Simulation summary

| Crystal | Symmetry | Case | expt. | Functional | Theoretical largest Eg near the Fermi energy [eV] | Theoretical E_gap (HOMO-LUMO) [eV] |
|---|---|---|---|---|---|---|
| MgMoO4 (magnesium molybdate) | C2/c, monoclinic | N-for-O substitution (2-fold site), 1 in every 24 substituted | MgMoO4 (C2/m): optical gap = 4.97 eV (the energy at which the edge's Urbach tails converge, from 100 to 500 K, by optical absorption, on a single crystal) | r2SCAN+D3(BJ) | 1.760 | 0.943 |